crystal  symmetry  system  method  remark  result  lab value
In3P2As  I-4m2, No. 119  -  GFN1-xTB (tight binding)  -  stiffness matrix element C44 25.68 GPa; Poisson's ratio from the Hill-averaged bulk and shear moduli 0.352; estimated Vickers hardness (empirical correlation) 3.102 GPa; polycrystalline longitudinal elastic wave velocity vl 4.270 km s⁻¹; polycrystalline transverse sound velocity 2.042 km s⁻¹; Debye temperature from elastic wave velocities 227.8 K  -
chalcopyrite zinc tin diphosphide  -  -  PBE0@PBE  -  theoretical direct gap Eg,dir 2.218 eV  band gap = 1.45 eV (chalcopyrite, 300 K, direct, undoped)
HfTiC  R3m  -0.5% biaxial strain in the (0001) plane  PBE  -  electronic density of states near the Fermi level (within about 0.2 eV) 0.613 states/eV per atom; average electron speed at the Fermi level 3.110 10⁵ m/s; E_strain 0.794 meV atom⁻¹; average of the two in-plane principal stresses (tension taken as positive) -1.664 GPa  -
Sn4CuAu3  P-3m1, No. 164  -  PBE+D3  -  theoretical energy gap 0.00 eV  -
MgPbZnS3  P3m1  -  mBJ  -  electron effective mass m* 0.40 m_e  -
AlCu  Pm-3m, No. 221  -  EAM (force field)  -  cell volume per atom 14.0 A^3/atom  AlCu (C2/m): volume = 14.03 Å³/atom (diffraction)
Ti2NbN3  I4/mmm, No. 139  +0.75% biaxial strain in the (001) plane  PET-OMat-S (machine-learned potential)  -  cell volume per atom 10.3 A^3/atom  -
CdHgSSe  Pmm2, No. 25  -  PBEsol  -  K0 56 GPa  -
HfZr2Zn  Fm-3m  -  PET-OMat-S (machine-learned potential)  without LO-TO splitting  top zone-centre optical mode 160 cm^-1  -
InAg3  Fm-3m, No. 225  -  WC  -  theoretical energy gap 0.00 eV  -
TlGaP2  R3m, No. 160  on the lattice of TlInP2  MACE-MPA-0 (machine-learned potential)  without LO-TO splitting  top zone-centre optical mode 281 cm^-1  -
wurtzite magnesium telluride  P6_3mc, No. 186  -  PET-MAD-S 1.6 (machine-learned potential)  -  cell volume per atom 33.8 A^3/atom  volume = 33.00 Å³/atom (diffraction)
GaAlS3  R32, No. 155  -  WC  -  cell volume per atom 17.7 A^3/atom  -
4H-carborundum  -  started as P63mc  MEAM (force field)  -  energy difference ΔE with respect to the P3m1 phase 0.76 meV atom⁻¹  -
Ta2Nb4AsP5  Imm2  +1.5% biaxial strain in the (001) plane  PBEsol  -  largest Nb–ligand distance in the first coordination shell 2.605 angstrom; ε⊥ (normal to the (001) plane) -1.446 %  -
Co2PtNiSi4  Pm, No. 6  +1% biaxial strain in the (010) plane  PBEsol  -  largest Si–ligand distance in the first coordination shell 2.693 angstrom; ε⊥ (normal to the (010) plane) -1.626 %  -
germanium(IV) sulfide (GeS2)  Pa-3, No. 205  -  optB88-vdW  -  electronic density of states near the Fermi level (within about 0.4 eV) 0.560 states/eV per atom  -
InGa2Al3N6  Cm  +1% uniaxial strain along [001], other dimensions held  PBEsol  -  electron effective mass m* 0.22 m_e  -
Ca2HfRuO6  C2/m, No. 12  on the lattice of Sr2HfRuO6  PBEsol  -  net spin moment 0.20 μB per atom  -
CrCTe  Pmn21  +2% biaxial strain in the (010) plane  PBE  -  electronic density of states near the Fermi level (within about 0.2 eV) 0.316 states/eV per atom; spin polarization P close to the Fermi level 72.45 %; maximum local spin moment 2.353 Bohr magnetons; E_strain 8.991 meV atom⁻¹; average of the two in-plane principal stresses (tension taken as positive) 4.715 GPa  -
BST 50/50 (BaSrTi2O6)  P4/mmm, No. 123  -  PBEsol  -  theoretical energy gap 1.80 eV  Ba0.5Sr0.5TiO3 (alloy, Pm-3m): optical gap = 3.2 eV (film, spin-coated at 8000 rpm on Si, annealed at 850 C, Tauc plot from reflectance)
Pt2GeSi  Pm  -  LAK  -  electronic density of states near the Fermi level (within about 0.4 eV) 0.231 states/eV per atom  -
BaCaHf2O6  Pm, No. 6  -  MACE-MPA-0 (machine-learned potential)  doubtful  minimum optical phonon frequency ω_min at the Γ point (imaginary modes negative) 67.60 cm^-1  -
Ag2CuAl  P3m1, No. 156  +0.8% uniaxial strain along [11-20]  EAM (force field)  -  cell volume per atom 15.9 A^3/atom  -
MoReSe4  P-6m2, No. 187  -  rev-vdW-DF2  -  cell parameter a 3.299 angstrom; cell length c 12.88 angstrom; mass density 8.184 g cm⁻³; avg. NN distance rNN 2.537 angstrom  -
NbCoAl2  P4/mmm, No. 123  spins alternating (001) planes  PBEsol  -  electronic density of states near the Fermi level (within about 0.4 eV) 0.725 states/eV per atom; maximum local spin moment 0.844 Bohr magnetons; total energy with respect to the ferromagnetically initialised solution -5.99 meV per Co atom  -
zirconium mononitride (ZrN)  P6_3/mmc, No. 194  on the lattice of NbN  MACE-MPA-0 (machine-learned potential)  without LO-TO splitting  top zone-centre optical mode 674 cm^-1  -
vanadium(IV) oxide (VO2)  P4_2/mnm, No. 136  on the lattice of NbO2  PBEsol  -  electronic density of states near the Fermi level (within about 0.2 eV) 0.671 states/eV per atom; spin polarization P close to the Fermi level 98.99 %; maximum local spin moment 0.881 Bohr magnetons  -
IrPt3Si4  Pm, No. 6  -2.4% biaxial strain in the (010) plane  SCAN  -  electronic density of states near the Fermi level (within about 0.2 eV) 0.198 states/eV per atom  -
Ga5Al5C6As2  P3m1  +0.5% biaxial strain in the (0001) plane  PBEsol  -  ε⊥ (normal to the (0001) plane) -0.224 %  -
CuPAsI  Pmm2, No. 25  -  PBEsol  -  minimum optical phonon frequency ω_min at the Γ point (imaginary modes negative) -43.11 cm^-1  -
TiSi5C6  P3m1, No. 156  -  rev-vdW-DF2  doubtful: it includes the strain energy of another functional's geometry  E_form -0.23 eV per atom  -